Simulation summary

trigonal SnSi5 in P3m1, No. 156, under +3.6% shear between [0001] and [11-20] by PET-MAD-S 1.6 (machine-learned potential) -> lowest zone-center optical phonon frequency (negative if imaginary) 70.61 cm-1
orthorhombic PdPtGeSi in Pmn21, No. 31, ε_[001] = +2%, uniaxial by PBE -> cell parameter a 3.573 angstrom, length of lattice vector b 5.722 angstrom, lattice parameter c 6.278 angstrom, ρ 10.41 g/cc, average nearest-neighbor distance 2.495 angstrom, shortest Si nearest-neighbour distance 2.444 angstrom
NbW2Mo3S6Se6 in P-62m by rev-vdW-DF2 (remark: doubtful) -> mean density of states in a window of roughly ±0.4 eV centred on EF 0.199 states/eV per atom
Ba2SnPbO6 in I4/m by r²SCAN -> mh* (harmonic average over directions) 1.417 m_e
monoclinic Nb2PdS3Se3 in Cm, No. 8, +1.6% axial strain along [010] at fixed cross-section by PBE+D3(BJ) -> average nearest-neighbor distance 2.462 angstrom, shortest Se nearest-neighbour distance 2.451 angstrom, longest Se bond length in the first coordination shell 2.734 angstrom
tetragonal Pb2TeS in P-4m2, No. 115 by BLYP -> lowest zone-center optical phonon frequency (negative if imaginary) 26.49 cm-1
monoclinic Si4Ge3Sn in Pm, No. 6, +0.75% equibiaxial strain in (100) by PBE -> V/N 23.5 Å^3/atom
VO2(R), ε_[001] = -1.5%, uniaxial by PBE+U -> total magnetic moment per atom 0.33 μB per atom
cubic Cu2Te by revTPSS (remark: doubtful: it includes the strain energy of another functional's geometry) -> formation enthalpy 0.22 eV/atom; vs expt.: Cu2Te (phase not stated): formation enthalpy = -10 kcal/mol (298 K)
hexagonal BN in P-6m2, No. 187, ε_[11-20] = +1.5%, uniaxial by HSE06@PBE -> calculated min. direct gap 5.779 eV; vs expt.: BN (hexagonal (layered), P63/mmc): smallest direct gap = 6.42 eV (film, 300 K, photocurrent excitation spectroscopy)
tetragonal YPO4 by r²SCAN (remark: without LO-TO splitting) -> maximum zone-center phonon frequency (no LO-TO splitting) 1058 cm-1; vs expt.: highest zone-centre phonon = 1058 cm⁻¹ (Raman)
Cu2CdSiSe4 in I-4, +2.4% biaxial strain in the (001) plane, other dimensions held by PBEsol (remark: doubtful: the gap is so narrow that the bands may be inverted) -> mh* (harmonic average over directions) 0.127 m_e